crystal, space group, system, theory, computed bandgap [eV], measured
HfSe2, "I-42d, tetragonal", -, DFT-HSE06, 2.7, HfSe2 (P-3m1): band gap 1.1 eV
MgTiAuZn, F-43m, on the lattice of MgZrAuZn, PBEsol+SOC, 0.0, -
YInSc2Te2, P4mm, "+1.6% biaxial strain in the (001) plane, other dimensions held", HISS+SOC, 0.0, -
CaLiBN2, "I-4m2, tetragonal", -, sX-LDA, 2.8, -
NiCu2Mo, "P4/mmm, tetragonal", at the lattice parameters of MoRu2Ni, DFT-r2SCAN, 0.0, -
RbPSSe2, "Immm, orthorhombic", -, TM, 1.2, -
AlZnScO4, "R3m, rhombohedral", uniaxial strain ε = -2.4% along [0001], DFT-HSE06, 5.2, -
BiAgRb2Cl6, "Fm-3m, cubic", -, PBE0@PBE, 3.6, -
Li2KAs, "R3m, rhombohedral", at the lattice parameters of KLi2P, DFT-HSE06, 0.8, -
MoLaN3, "Pmc21, orthorhombic", uniaxial strain ε = -1.6% along [010], DFT-HSE06, 1.4, -
Sn2SrSbAs, "C2/m, monoclinic", -, r2SCAN+rVV10, 0.0, -
In4Pd3Ir, "P4/mmm, tetragonal", -, DFT-HSE06, 0.0, -
Ag2CaBaAs2, "P-3m1, trigonal", (11-20)-plane biaxial strain: +1%, revPBE0+SOC, 1.0, -
ordered CdBr2.5Cl0.5, "C2, monoclinic", -, DSH, 4.9, -
RbCsH2Cl4, "I422, tetragonal", -, DD-RSH-CAM+SOC, 9.0, -
ordered Cd0.5Zn0.5Te, "R3m, rhombohedral", -, PBEsol+D3(BJ), 0.8, -